Computed values

Calculations on the (110) facet of 3C-SiC (12.4 Å film, hydrogen-capped) with r2SCAN yield an IP of 5.27 eV.

Calculations on a sheet of Sn4SSe7 [Pm] (1 layer) with PBE+D3 (remark: doubtful) yield an IP of 6.05 eV.

Calculations on the (10$\bar{1}$0) facet of trigonal Ca$_2$PbF$_6$ [P$\bar{3}$m1] (13.9 Å film) with RPBE yield an IP of 6.32 eV.

Calculations on a 2D slab of rhombohedral GaS [R$\bar{3}$m] (3 layers) with PBE+D4 yield an IP of 5.76 eV. Measurements on GaS (P63/mmc) find an ionisation energy of 6.5 eV (ultraviolet photoemission in ultrahigh vacuum).

With PET-MAD-S 1.6 (machine-learned potential), we obtain for the (100) facet of orthorhombic Pb$_5$S$_3$Se$_2$ [Imm2] (4.3 Å film) a surface formation energy of 0.22 J/m².

With PBEsol, we obtain for the (001) facet of monoclinic CoPdSi$_2$ [P2$_1$] (13.8 Å film) a DOS within ~0.2 eV of E$_F$ of 0.447 states/eV per atom.

Calculations on a neutral Li interstitial in Zn2SnGeO6 [R3] (40-atom cell) with PBE+D3(BJ) yield a calculated largest E$_g$ near the Fermi energy of 1.075 eV and a calculated HOMO-LUMO gap of 0.000 eV.

With HSE06, we obtain for calcite-type FeBO$_3$ [R$\bar{3}$c] a calculated largest E$_g$ near the Fermi energy of 3.692 eV, a calculated HOMO-LUMO gap of 3.692 eV and a maximum local spin moment of 4.093 μB. Experiment gives it an ordered moment of 4.7 μB (for Fe, 77 K).

With PBE+D3, we obtain for the (0001) facet of Na3As-type Na$_3$Sb (4.8 Å film) an E$_{vac}$ − E$_{CBM}$ of 1.52 eV. Experimentally, Na3Sb (P63/mmc) has an electron affinity of 2.1 eV.

Calculations on monoclinic WTiO$_4$ [Cm] with r2SCAN yield a V/N of 12.4 Å³ per atom.

Calculations on the (100) surface of MgCu2O3 [Pmmn] (8.1 Å film) with PBE yield a maximum local spin moment of 0.000 μB.

With PBEsol, we obtain for Lu at the Ba position (LuBa) in tetragonal BaSrBi$_6$ [P4/mmm] (1 in 4) a DOS within ~0.4 eV of E$_F$ of 0.549 states/eV per atom.

Calculations on the (001) facet of rock salt AlN (12.2 Å film) with LDA yield an IP of 4.94 eV. Experiment gives AlN (P63mc) an ionisation energy of 9.5 eV (air-exposed epitaxial film, unchanged after sputter and anneal, synchrotron ARUPS).

With r2SCAN+D3(BJ)-ATM, we obtain for orthorhombic MgZnSi$_2$O$_6$ [I222] a V/N of 13.9 Å³ per atom.

Calculations on a neutral Cu interstitial in Na2PtC2 [P-3m1] (30-atom cell, from the pure elements) with MACE-MPA-0 (machine-learned potential) yield a formation energy E$_f$ of 1.07 eV.

With HSE06@PBE, we obtain for β-NaFeO2-type ZnGeN$_2$ a calculated smallest direct gap of 2.933 eV. As measured, it has a band gap of 3.2 eV (powder, diffuse reflectance at room temperature).

Calculations on a (001) thin film of SiO$_2$ (about 9 Å thick) with HSE06@PBE yield a calculated bandgap of 5.64 eV.

Calculations on monoclinic Co$_2$NiCu [C2/m] with LDA yield a DOS within ~0.4 eV of E$_F$ of 1.156 states/eV per atom, a spin polarisation in the vicinity of the Fermi level of -58.11 % and a maximum local spin moment of 1.508 μB.

With r2SCAN, we obtain for ScAlO3 [Cm] (remark: doubtful: it includes the strain energy of another functional's geometry) a formation energy from the elements of -3.47 eV per atom.

Calculations on CaBe2Ge2-type LaNi$_2$As$_2$ with PBEsol yield a cell parameter a of 4.214 Å, a c of 9.373 Å, a theoretical density of 8.104 g/cm^3, a nearest-neighbor distance averaged over all atoms of 2.539 Å and a minimum interatomic distance of 2.375 Å. Measurements on it find c = 9.47 Å (tetragonal CaBe2Ge2-type, diffraction).

Calculations on a 2D slab of t-BaSnF4 (1 layer) with SevenNet-0 (machine-learned potential) (remark: doubtful: it includes the strain energy of another functional's geometry) yield a formation energy from the elements of -3.08 eV per atom.

With r2SCAN, we obtain for pyrite-type PtBi$_2$ a cell parameter a of 6.770 Å, a theoretical density of 13.12 g/cm^3, a nearest-neighbor distance averaged over all atoms of 2.799 Å and an average distance from Bi to its 4 nearest neighbors of 2.856 Å. In the lab, it shows a = 6.68 Å (pyrite type) and a density of 13.526 g/cm³ (pyrite, 298 K).

Calculations on the (110) facet of zinc blende HfC [F$\bar{4}$3m] (7.1 Å film) with PBEsol (remark: doubtful: it includes the strain energy of another functional's geometry) yield a surface formation energy of 2.13 J/m². Experimentally, HfC (phase not stated) has a mean surface energy of 1.825 J/m² (1773 K, multiphase equilibrium).

Calculations on a 2D slab of 1T-TiSe$_2$ (2 layers) with optB88-vdW yield a DOS within ~0.2 eV of E$_F$ of 0.258 states/eV per atom.

With WC, we obtain for a neutral Xe interstitial in NaCuSe [P4/nmm] (24-atom cell, from the pure elements) (remark: doubtful: it includes the strain energy of another functional's geometry) a formation energy E$_f$ of 5.07 eV.

With PBEsol, we obtain for the (100) facet of tetragonal In$_2$GaP$_3$ [I$\bar{4}$m2] (4.0 Å film) an E$_{vac}$ − E$_{CBM}$ of 3.87 eV.

With MACE-MPA-0 (machine-learned potential), we obtain for rhombohedral ScInAl$_2$O$_6$ [R3] a formation energy from the elements of -2.85 eV per atom.

Calculations on a neutral Na-site vacancy (VNa) in cubic Na$_3$SbO$_3$ [I$\bar{4}$3m] (28-atom cell) with PBE yield a total spin magnetic moment of the cell of 0.995 μB and a maximum local spin moment of 0.121 μB.

With PBEsol, we obtain for Si at the Al position ($\mathrm{Si_{Al}}$) in hexagonal AlVC$_2$ [P6$_3$mc] (1 in 8) (remark: doubtful) a total spin magnetic moment of the cell of 0.254 μB and a maximum local spin moment of 0.060 μB.

Calculations on Te at the I position (TeI) (site 2 of 2) in β-BiI [C2/m] (1 in 12) with LDA (remark: doubtful) yield a total spin magnetic moment of the cell of 0.490 μB and a maximum local spin moment of 0.123 μB.

Calculations on rhombohedral CdHgTe$_2$ [R3m] with PBE+D3(BJ) yield a V/N of 35.0 Å³ per atom.

With RPBE, we obtain for the (110) surface of TaNb [Pm-3m] (13.9 Å film) a WF of 4.67 eV.